Simulation summary

Calculations on β-Mg2P2O7 (C2/m, no. 12) with HSE06 yield a volume of 10.7 Å³/atom. Experiment gives it a volume of 10.69 Å³/atom (diffraction).